- Mo2NbRbS3 in P21/m, No. 11: DFT-PBE energy of formation -0.84 eV per atom
- ZrIrP in Imm2: DFT-r2SCAN energy of formation -1.25 eV per atom
- Th2TcN3 in Immm: DFT-r2SCAN energy of formation -1.47 eV per atom
- Al6Ti3Zn in Cmmm, No. 65, treated as non-magnetic: DFT-r2SCAN energy of formation -0.45 eV per atom
- Pb2TiO6 in P42/mnm: DFT-r2SCAN energy of formation -1.71 eV per atom
- SrZn2 in P4332, No. 212: DFT-r2SCAN energy of formation -0.23 eV per atom
- Ba4Bi2O11Sr2 in I4/m, No. 87: DFT-r2SCAN energy of formation -2.30 eV per atom
- Li3Mg2Cu2Al in I-4m2: DFT-r2SCAN energy of formation -0.03 eV per atom
- Be11C4N2 in Pm, No. 6: r2SCAN+rVV10 energy of formation -0.52 eV per atom
- La2CuTiO6 in P21/m: DFT-r2SCAN energy of formation -3.08 eV per atom
- B3FeMo in Cmcm, No. 63: DFT-r2SCAN energy of formation -0.30 eV per atom
- Ag2HfTe4Zn in P-42m, No. 111: r2SCAN+rVV10 energy of formation -0.48 eV per atom
- AgO3Ru in R-3, No. 148: DFT-r2SCAN energy of formation -0.80 eV per atom
- Mn4NiSn4 in P63/mmc, No. 194: DFT-r2SCAN energy of formation -0.08 eV per atom
- Au2BaSe2 in P41212, No. 92: DFT-r2SCAN energy of formation -1.02 eV per atom
- FLi2N2Ta in Pmmn, No. 59: DFT-r2SCAN energy of formation -1.88 eV per atom
- trirutile F6Fe2Li in P42/mnm, No. 136: DFT-r2SCAN energy of formation -2.71 eV per atom
- Cs2PtS2 in Immm, No. 71: DFT-PBE energy of formation -0.92 eV per atom
- Sc2PtCu in Fm-3m: DFT-PBE energy of formation -0.80 eV per atom
- Fe2MnO6Tc in R3, No. 146: r2SCAN+U energy of formation -1.68 eV per atom
- CaIn2P2 in R-3m: DFT-r2SCAN energy of formation -0.78 eV per atom
- Ti3W5Zr4 in Amm2, No. 38: DFT-PBE energy of formation -0.05 eV per atom
- Cl7Cs3F2Fe2 in Cm, No. 8: r2SCAN+U+rVV10 energy of formation -1.91 eV per atom
- Cs2H6InNa in R-3m, No. 166: DFT-r2SCAN energy of formation -0.20 eV per atom
- MnRh3Te3Ti2 in Imm2, No. 44: DFT-r2SCAN energy of formation -0.67 eV per atom
- copper(I) azide in Cmcm, No. 63: r2SCAN+rVV10 energy of formation 0.54 eV per atom [measured: CuN3 (I41/a): formation enthalpy = 66.7 kcal/mol (298 K, azide)]
- BiClHg3Se4 in P63mc, No. 186: r2SCAN+D4 energy of formation -0.40 eV per atom
- Ni5Y in P6/mmm, No. 191: r2SCAN+rVV10 energy of formation -0.28 eV per atom [measured: formation enthalpy = -204.6 kJ/mol (298 K, experimental value quoted from Pasturel et al.)]
- gallium niobate in P-421m, No. 113: DFT-r2SCAN energy of formation -2.52 eV per atom
- BaO4Sb2 in P21, No. 4: DFT-r2SCAN energy of formation -1.91 eV per atom
- Li2ZrBr6 in Fddd: DFT-r2SCAN energy of formation -1.68 eV per atom
- Ag2F5KNa in Pmc21, No. 26: DFT-r2SCAN energy of formation -2.00 eV per atom